1. TlAuS in Cmcm: vdW-DF3-opt2 calculated E_g^dir 0.55 eV
2. MnIrAs in P2₁/m: r2SCAN E_f -0.29 eV/atom
3. potassium iodide in Fm3̄m: r2SCAN+rVV10 magnetic moment 0.00 Bohr magnetons per atom
4. Lu₂Fe₃Ga in P6₃/mmc: r2SCAN E_f -0.23 eV/atom
5. claudetite II (As2O3) in P21/c: r2SCAN+rVV10 volume per atom 16.0 A^3/atom; vs expt.: volume 15.41 Å³/atom (diffraction)
6. ferric oxide in C2/m: PBE E_f -1.27 eV/atom; vs expt.: Fe2O3 (hematite, R-3c): formation enthalpy -196.5 kcal/mol (298 K)
7. LiAuO₂ in I4₁22: r2SCAN E_f -1.01 eV/atom
8. KAgPtF₆ in P3m1: r2SCAN ρ_calc 6.17 g/cm3, energy relative to the most stable decomposition products 17 meV per atom, E_coh 3.53 eV/atom
9. MnV4N5 in R3m: r2SCAN E_f -1.16 eV/atom
10. Co₄Rh in I4/m: r2SCAN maximum local magnetic moment 2.05 μB, saturation magnetic polarisation J_s 1.72 T, absolute spin polarisation at the Fermi level 63 %, magnetic energy difference ΔE = E_other − E_FM (lowest-energy other order) 229 meV per magnetic atom
11. Hf₂Nb₂S₅ in P3m1: r2SCAN+rVV10 E_f -1.46 eV/atom
12. CePtSi₂ in Cmcm: PBE maximum local magnetic moment 0.43 μB, saturation magnetic polarisation J_s 0.00 T, absolute spin polarisation at the Fermi level 0.0 %, magnetic energy difference ΔE = E_other − E_FM (lowest-energy other order) -1 meV per magnetic atom; vs expt.: ordered moment 0.45 μB (CeNiGe2-type orthorhombic, powder, for Ce, 0.3 K, neutron diffraction)
13. HfReP in P-62m: r2SCAN E_f -0.91 eV/atom
14. Tl₄HgTe₃ in Ibam: r2SCAN+rVV10 bulk modulus 26 GPa
15. Sc₂PtSi in Fm3̄m: r2SCAN magnetic moment 0.00 Bohr magnetons per atom
16. CePd₄Sb₁₂ in Im3̄: r2SCAN maximum local magnetic moment 1.26 μB, saturation magnetic polarisation J_s 0.04 T, absolute spin polarisation at the Fermi level 2 %